- Ba2TiSnO6 [Pmm2, no. 25], uniaxial [001] strain of -1.6%: rigid-ion Morse (force field) (remark: doubtful) mean atomic volume 13.4 Å³ per atom
- BiAlO3 [P6_3/mmc, no. 194]: PET-OMat-S (machine-learned potential) mean atomic volume 13.1 Å³ per atom
- CsAuC2N2 [R-3, no. 148]: DFT-PBEsol mean atomic volume 28.4 Å³ per atom
- GeTe [F-43m]: PET-OMAD-S (machine-learned potential) mean atomic volume 36.1 Å³ per atom [expt.: GeTe (Fm-3m): volume = 27.27 Å³/atom (diffraction)]
- ordered In0.5Al0.5P [Pmn2_1, no. 31]: DFT-PBEsol mean atomic volume 22.7 Å³ per atom
- rhombohedral Ni3S2, +2.4% biaxial strain parallel to (11-20): DFT (LDA) mean atomic volume 12.7 Å³ per atom [expt.: unstrained Ni3S2 (R32): volume = 13.60 Å³/atom (diffraction)]
- MgZn5Se6 [Pmm2, no. 25]: DFT-PBE (remark: doubtful: the cell isn't fully relaxed) mean atomic volume 24.4 Å³ per atom
- Co2Ni2GeSi3 [Pm, no. 6], -3% biaxial strain parallel to (001): SevenNet-0 (machine-learned potential) mean atomic volume 12.1 Å³ per atom
- La2CrO4 [I4/mmm]: DFT-PBEsol mean atomic volume 13.0 Å³ per atom
- MnFePtNi [Pmmm, no. 47], +1.5% biaxial strain parallel to (001): DFT-PBE mean atomic volume 13.2 Å³ per atom
- NaLiPd6 [C2/m], -1% biaxial strain in the (001) plane: DFT-PBEsol mean atomic volume 14.5 Å³ per atom
- Sr2IrO4 [I4/mmm, no. 139]: PET-MAD-S 1.6 (machine-learned potential) mean atomic volume 13.8 Å³ per atom [expt.: Sr2IrO4 (I41/acd): volume = 13.89 Å³/atom (diffraction)]
- perovskite KMgF3 [Pm-3m, no. 221]: PET-OMat-S (machine-learned potential) mean atomic volume 13.3 Å³ per atom [expt.: volume = 12.70 Å³/atom (diffraction)]
- Sc5Y2N7 [R-3m, no. 166]: PET-MAD-S 1.6 (machine-learned potential) mean atomic volume 12.2 Å³ per atom
- CoNi3GeSi3 [Pm, no. 6]: GFN1-xTB (tight binding) (remark: doubtful: it relaxed to a cell whose proportions differ from the given one's by over 8%) mean atomic volume 13.2 Å³ per atom
- Cu3Zn2S5 [I4/mmm, no. 139]: SevenNet-l3i5 (machine-learned potential) mean atomic volume 15.6 Å³ per atom
- K2CuBiBr6 [Fm-3m, no. 225], pressurized to 4 GPa: PET-MAD-S 1.6 (machine-learned potential) mean atomic volume 29.2 Å³ per atom
- AlPb2PS6 [Fm-3m, no. 225]: DFT-PBEsol mean atomic volume 19.6 Å³ per atom
- MgSnN2 [R3m, no. 160]: PBE+D3(BJ) mean atomic volume 14.5 Å³ per atom
- CdSnO2 [R3m, no. 160]: MACE-MPA-0 (machine-learned potential) mean atomic volume 16.9 Å³ per atom
- HfZrTi2O8 [I-4m2, no. 119]: DFT-PBEsol mean atomic volume 12.1 Å³ per atom
- ordered Si0.5Ge0.5 [R-3m, no. 166]: DFT (LDA) mean atomic volume 20.6 Å³ per atom
- Ti4W3IrSi8 [Pm, no. 6], uniaxial [010] strain of +2%: DFT-PBEsol mean atomic volume 14.2 Å³ per atom
- rock-salt ZrN: PET-OMAD-S (machine-learned potential) mean atomic volume 11.8 Å³ per atom [expt.: volume = 11.99 Å³/atom (diffraction)]